Compound, Space group, System, Method, Remark, Result, measured
Mg3ZnO4, "P4/mmm, #123", -, r2SCAN meta-GGA, -, low-frequency dielectric constant 12, -
laurionite-type Ba(OH)I, -, hole-type charge carriers, r2SCAN + spin-orbit coupling, -, Seebeck coefficient at 300 K and a carrier concentration of 1e+18 cm⁻³ 537 μV K⁻¹; Seebeck coefficient at 300 K and a carrier concentration of 1e+19 cm⁻³ 343 μV K⁻¹; Seebeck coefficient at 300 K and a carrier concentration of 1e+20 cm⁻³ 176 μV K⁻¹; Seebeck coefficient at 300 K and a carrier concentration of 1e+21 cm⁻³ 93 μV K⁻¹, -
BaNb2O6, C2/m, at 600 K, r2SCAN meta-GGA, -, κ_lat 2.1 W m⁻¹ K⁻¹; lattice thermal conductivity κ_pure of isotopically pure material 2.1 W m⁻¹ K⁻¹; lattice thermal conductivity κL for 100 nm grains 1.8 W m⁻¹ K⁻¹; lattice heat diffusivity 0.84 mm²/s; ρc_v 2.44 MJ/(m³ K); anharmonic phonon line width in % of frequency (heat-capacity-weighted average) 7.8, -
Ba2ZrTiN4, "P4mm, #99", -, r2SCAN meta-GGA, -, wavenumber ν̃ of the most intense IR line 357 cm^-1; integrated IR intensity (strongest peak) 7583 km/mol; IR intensity summed over all modes 13653 km/mol; highest polar LO phonon frequency 820 cm^-1, -
AlGeS, R-3m, at 600 K, r2SCAN+rVV10, -, median mean free path of heat carriers 34 nm; median group velocity vg of the heat carriers 2.8 km s⁻¹; median phonon scattering time for heat-carrying modes 12 ps, -
Bi2O2(SeO4), "Ccce, #68", conduction electrons, HSE06 + spin-orbit coupling, -, Seebeck coefficient at 300 K and a carrier concentration of 1e+18 cm⁻³ -432 μV K⁻¹; Seebeck coefficient at 300 K and a carrier concentration of 1e+19 cm⁻³ -239 μV K⁻¹; Seebeck coefficient at 300 K and a carrier concentration of 1e+20 cm⁻³ -85 μV K⁻¹; Seebeck coefficient at 300 K and a carrier concentration of 1e+21 cm⁻³ -17 μV K⁻¹, -
WCoB, Pnma, holes, HSE06 + spin-orbit coupling, -, Seebeck coefficient at 600 K and a carrier concentration of 1e+18 cm⁻³ -10 μV K⁻¹; Seebeck coefficient at 600 K and a carrier concentration of 1e+19 cm⁻³ -10 μV K⁻¹; Seebeck coefficient at 600 K and a carrier concentration of 1e+20 cm⁻³ -9 μV K⁻¹; Seebeck coefficient at 600 K and a carrier concentration of 1e+21 cm⁻³ -1 μV K⁻¹, -
PbCl2-type BaBrCl, Pnma, at 300 K, r2SCAN+rVV10, -, κph ∥ a 0.78 W m⁻¹ K⁻¹; lattice thermal conductivity κl in the b direction 0.86 W m⁻¹ K⁻¹; lattice thermal conductivity along [001] 0.54 W m⁻¹ K⁻¹, -
Ba2CaCuCr2F14, C2/c, -, r2SCAN+U, without LO-TO splitting, highest optical phonon frequency at Γ 592 cm^-1, -
Zn5In2S8, "I-4m2, #119", -, r2SCAN meta-GGA, -, dominant Raman mode frequency 336 cm^-1; percentage share of the strongest Raman line in the spectrum's area 36; Raman scattering efficiency S of the strongest mode 770 ×10⁻⁹ per cm per sr; Raman efficiency summed over all modes 2100 ×10⁻⁹ per cm per sr; average high-frequency dielectric constant ε∞ 5.56, -
Pt2Al3, "P-3m1, #164", -, r2SCAN meta-GGA, -, E_f -1.1 eV per atom, formation enthalpy -475 kJ/mol (quoted from the de Boer and Pretorius compilations)
chalcopyrite CuGaS2, -, S 2p3/2, HSE06 hybrid DFT, -, EB referred to the valence-band maximum (VBM) 161.48 eV, -